DFT results

Fe2Co3Pt3 in P4mm, no. 99 by LAK -> calculated band gap 0.00 eV
FeCo3Ni in Cm by EAM (force field) -> incompressibility 166 GPa
TiSiC2 in P63mc, no. 186 by DFT-LDA -> formation energy -0.09 eV/atom
Bi-I by PET-OMAD-S (machine-learned potential) -> volume per atom 34.4 Å³/atom; vs measured: volume 35.39 Å³/atom (diffraction)